{"compound": "Hg2CuTi-type CoMn2Ge", "method": "PBEsol", "remark": "doubtful", "lattice constant a [Å]": 5.650, "density [g/cm³]": 8.890, "mean distance to the nearest neighbour [Å]": 2.447, "mean distance from Co to its 8 nearest neighbours [Å]": 2.447, "experimental value": "a = 5.8 Å (polycrystal, powder XRD)"}
{"compound": "WC-type ZrTe", "method": "r²SCAN", "reflectance at 589 nm [%]": 41.39, "refractive index at 589 nm": 3.435, "extinction coefficient at 589 nm": 1.942, "refractive index at 193 nm": 2.007, "extinction coefficient at 193 nm": 2.411}
{"compound": "Mn2Co4SiGe", "space_group": "P4/nmm", "system": "2 + 2 superlattice", "method": "LDA", "magnetocrystalline anisotropy per volume (positive for an easy axis) [MJ/m³]": 0.040, "orbital moment of the most magnetic element [μB]": 0.017, "Poisson's ratio (Hill average)": 0.304, "longitudinal speed of sound in a polycrystal [km/s]": 6.868, "transverse speed of sound in a polycrystal [km/s]": 3.647, "elastic Debye temperature [K]": 550.8}
{"compound": "Lu2La2Si2O", "space_group": "I4/mmm, No. 139", "method": "LDA", "density of states within about 0.4 eV of the Fermi level [states/eV per atom]": 0.755}
{"compound": "Sr3Ca3Sn2O", "space_group": "P-3m1", "system": "2 + 2 superlattice", "method": "PBEsol", "bulk modulus [GPa]": 35}
{"compound": "W2TaHfSi2", "space_group": "Fmm2, No. 42", "method": "r²SCAN", "calculated band gap [eV]": 0.00}
{"compound": "CsZnAs", "space_group": "P63/mmc", "method": "PET-OMAD-S (machine-learned potential)", "shear modulus (Hill average) [GPa]": 22.88, "Young's modulus (Hill average) [GPa]": 55.52, "elastic constant C11 [GPa]": 85.62, "elastic constant C12 [GPa]": 25.34, "elastic constant C13 [GPa]": 9.15, "elastic constant C33 [GPa]": 48.59}
{"compound": "Sc2C3N6", "space_group": "C2/m", "method": "HSE06", "calculated band gap [eV]": 2.92}
{"compound": "Hf4MnFe3", "space_group": "P4/mmm", "method": "MACE-MPA-0 (machine-learned potential)", "volume [Å³/atom]": 15.5}
{"compound": "Ga2Al2CoFe2", "space_group": "Cmm2, No. 35", "system": "2 + 2 superlattice", "method": "PBEsol", "energy of formation [eV/atom]": -0.28}
{"compound": "AuAgTi6", "space_group": "F4132, No. 210", "system": "2 + 2 superlattice", "method": "HSE06", "remark": "doubtful: it includes the strain energy of another functional's geometry", "energy of formation [eV/atom]": -0.13}
{"compound": "ZnSnSSe", "space_group": "P3m1, No. 156", "method": "vdW-DF2", "remark": "doubtful: it includes the strain energy of another functional's geometry", "energy of formation [eV/atom]": -0.51}
{"compound": "AlInGaScN4", "space_group": "Pm, No. 6", "system": "1 + 1 superlattice", "method": "WC", "remark": "doubtful: the cells may differ in a second way, such as a distortion that only some of them made, so their differences needn't come from the stated change", "calculated band gap [eV]": 1.65}
{"compound": "MgPb2SnSe4", "space_group": "C2/m", "method": "LDA", "remark": "doubtful: it includes the strain energy of another functional's geometry", "energy of formation [eV/atom]": -0.72}
{"compound": "Ru2Pt5Pd5", "space_group": "Pmmm, No. 47", "system": "1 + 1 superlattice", "method": "PBEsol", "energy of formation [eV/atom]": 0.05}
{"compound": "GaNi3Te2", "system": "2D sheet, two layers, parallel, Te over Te", "method": "r2SCAN+rVV10", "work function [eV]": 4.41}
{"compound": "Ge2AsP", "space_group": "Amm2, No. 38", "system": "1 + 1 superlattice", "method": "LDA", "volume [Å³/atom]": 18.8}
{"compound": "Ge2SnPbC2", "space_group": "Imm2, No. 44", "system": "1 + 1 superlattice", "method": "MACE-MPA-0 (machine-learned potential)", "remark": "doubtful: the cells may differ in a second way, such as a distortion that only some of them made, so their differences needn't come from the stated change", "energy of formation [eV/atom]": 0.72}
{"compound": "Ge2STe", "space_group": "Pm, No. 6", "method": "HSE06", "calculated band gap [eV]": 0.34}
{"compound": "In2CaBa2Sb4", "space_group": "C2/m, No. 12", "method": "PBEsol", "energy of formation [eV/atom]": -0.74}
{"compound": "SnTi3", "space_group": "Cmcm, No. 63", "method": "PBEsol+DMFT", "largest lasting moment of a d shell in the paramagnet [μB]": 0.257, "largest instantaneous moment of a d shell [μB]": 1.693, "mass enhancement of the quasiparticles": 1.302}
{"compound": "GaPd2Sr", "space_group": "Pmmn, No. 59", "method": "MACE-MPA-0 (machine-learned potential)", "energy of formation [eV/atom]": -0.71}
{"compound": "monoclinic Cu2SiS3", "method": "PBEsol", "volume [Å³/atom]": 17.2}
{"compound": "Sn3In3Ni4", "space_group": "P2/c, No. 13", "system": "2 + 2 superlattice", "method": "PET-OMat-S (machine-learned potential)", "volume [Å³/atom]": 18.6}